Crystal	Symmetry	Case	experiment	Theory	Remark	Result
orthorhombic MnAl3 intermetallic	Cmcm	-	-	r2SCAN meta-GGA	-	largest atomic moment 2.49 μB; magnetisation 0.00 T; size of the spin polarisation at Fermi level 0.00 %; lead of parallel spins over the best other order -101 meV per magnetic atom
rhombohedral La3BiO6 (lanthanum bismuth oxide)	R-3	-	-	HSE06 hybrid DFT	without LO-TO splitting	highest zone-center phonon 524 cm-1
NiAs-type IrSn	P63/mmc	(20-21) surface	-	r2SCAN meta-GGA	-	work function 4.4 eV
Pb2SiSe4	P21/c	-	-	r2SCAN meta-GGA	-	formation energy -0.6 eV/atom
orthorhombic Sr2NbO4 (strontium niobium oxide)	Cmce	-	-	r2SCAN meta-GGA	-	magnetic moment 0.0 μB/atom
monoclinic SrCa3Hf4O12 (strontium calcium hafnium oxide)	Pm	(010) face	-	HSE06, as a correction to r2SCAN+rVV10	from the mean of two faces 1.8 eV apart	ionisation energy by HSE06 6.11 eV; electron affinity by HSE06 at the most stable face 0.02 eV
monoclinic Ba2InSe4 (barium indium selenide)	P2_1/c	-	-	r2SCAN+rVV10	-	magnetic moment 0.0 μB/atom
tetragonal LaAgSb2 (lanthanum silver antimonide)	P4/nmm	-	bulk modulus = 67.5 GPa (tetragonal ZrCuSiAs-type, powder, 300 K, synchrotron XRD under pressure)	r2SCAN+rVV10	-	bulk modulus 68 GPa
monoclinic Ti2Mo2C3 (titanium molybdenum carbide)	C2/m	-	-	DFT-LDA	-	formation energy -0.6 eV/atom
Nb3Mo2Ru	Cmmm	-	-	r2SCAN meta-GGA	-	magnetic moment 0.0 μB/atom
cadmium thiogallate (CdGa2S4)	-	-	band gap = 3.44 eV (298 K, direct; nature of gap disputed, absorption)	G0W0 from r2SCAN	-	calculated band gap by G0W0 3.78 eV
triclinic CaSn2F6 (calcium tin fluoride)	P-1	-	-	r2SCAN+rVV10	-	density 4.52 g/cm³; energy above competing phases -4 meV/atom; cohesive energy 4.67 eV/atom